formula; symmetry; case; lab value; method; remark; result
beta-tellurium dioxide; Pbca; at 8 GPa; "TeO2 (Pbca): a = 5.464, b = 5.607, c = 12.035 Å (diffraction, on the paper's own axes); TeO2 (tellurite, Pbca) at ambient pressure: density 5.75 g/cm³ (X-ray)"; HSE06+D3; -; "lattice constant a 4.857 Å; lattice constant b 5.603 Å; lattice constant c 11.71 Å; density 6.652 g/cm³; mean distance to the nearest neighbour 1.911 Å; shortest distance from Te to its first shell of neighbours 1.903 Å"
NiPtCoFe; Pmmm; +1.5% uniaxial strain along [010]; unstrained Fe0.25Co0.25Ni0.25Pt0.25 (alloy, Fm-3m): saturation moment per atom 1.456 μB (50 K, isothermal magnetization curve); WC; -; net moment 1.39 μB per atom
Mg2Ge2P3As; Pm; -2% uniaxial strain along [001]; -; mBEEF; -; calculated band gap 0.00 eV
Cd3Ag2Au4; C2/m; -; -; r²SCAN+D3(BJ); -; density of states within about 0.2 eV of the Fermi level 0.304 states/eV per atom
Pt2Si (diplatinum silicide); P63/mmc; -; -; WC; -; density of states within about 0.2 eV of the Fermi level 0.393 states/eV per atom
GaAu2Ti; P4/mmm; -; -; r²SCAN; -; net moment 0.25 μB per atom
TeAsI; P21/m; -; -; HSE06+D3; -; "density 5.516 g/cm³; mean distance to the nearest neighbour 2.800 Å; lattice constant a 6.985 Å; lattice constant b 4.030 Å; lattice constant c 7.049 Å; β of the conventional cell 91.82 °"
Mg4RbSb3; P4/mmm; -; -; r²SCAN+D4; -; "lowest optical phonon at the zone centre (negative if imaginary) 43.42 cm⁻¹; mean electronic relative permittivity 7.576; long-wavelength refractive index (mean over directions) 2.752"
Co2NiAl2; R3m; -; -; RPA@PBEsol; doubtful: it includes the strain energy of another functional's geometry; energy of formation -0.29 eV per atom
rock-salt lanthanum monosulfide; -; -; -; PET-OMat-S (machine-learned potential); -; "shear modulus (Hill average) 30.97 GPa; Young's modulus (Hill average) 82.02 GPa; elastic constant C11 182.9 GPa; elastic constant C12 25.13 GPa; elastic constant C44 14.59 GPa; Poisson's ratio (Hill average) 0.324"
TaSiCSn; Pmm2; -; -; MACE-MPA-0 (machine-learned potential); -; volume 17.5 Å³ per atom
VSn3S5Se3; Cm; -; -; r²SCAN; -; volume 24.1 Å³ per atom
V2Sc2O7; C2/m; no spin; -; r²SCAN; -; "lattice constant b 8.944 Å; lattice constant c 5.103 Å; density 3.611 g/cm³; mean distance to the nearest neighbour 1.845 Å"
URhSi5; P4/mmm; -; -; PET-OMat-S (machine-learned potential); -; volume 16.0 Å³ per atom
CrCu2; I4/mmm; -; -; MACE-MPA-0 (machine-learned potential); not the ground state; volume 11.9 Å³ per atom
AlNa2H5; P4/mmm; +3.6% biaxial strain in the (110) plane, other dimensions held; -; PBEsol; -; "hole mass (harmonic mean over directions) 0.966 m_e; median energy of the optical transitions 6.465 eV; energy relative to the unstrained cell 5.688 meV/atom; mean in-plane stress, positive in tension 2.119 GPa"